Calculated properties

BiSbSe2Te in R3m, rhombohedral
functional: HSE
remark: doubtful: the step to a band edge, which was taken from another method's bands, may not hold here
computed lowest direct band-gap energy E_dir: 0.153 eV
lab value: BiSbSe2Te (alloy, R-3m): band gap = 0.26 eV (5 K, onset of infrared transmittance)